Computed values

LDA gives tetragonal lutetium iridium silicide LuIrSi₃ (I4mm, No. 107) an electronic DOS in a window of about ±0.2 eV centered on the Fermi energy of 0.278 states/eV per atom.
Measurements on CaAgBi (P63mc) find a Debye temperature of 185 K (single crystal, calorimetric, low-temperature Cp/T fit with T^3 and T^5 terms). PBEsol gives CaAgBi (P4/nmm) a single-crystal elastic constant C33 of 79.12 GPa, a single-crystal elastic constant C44 of 16.56 GPa, a Poisson's ratio (Hill) of 0.312, a speed of sound (longitudinal, polycrystalline) of 3.137 km s⁻¹, an aggregate shear-wave velocity VS of 1.639 km s⁻¹ and a Debye characteristic temperature from elastic data of 184.4 K.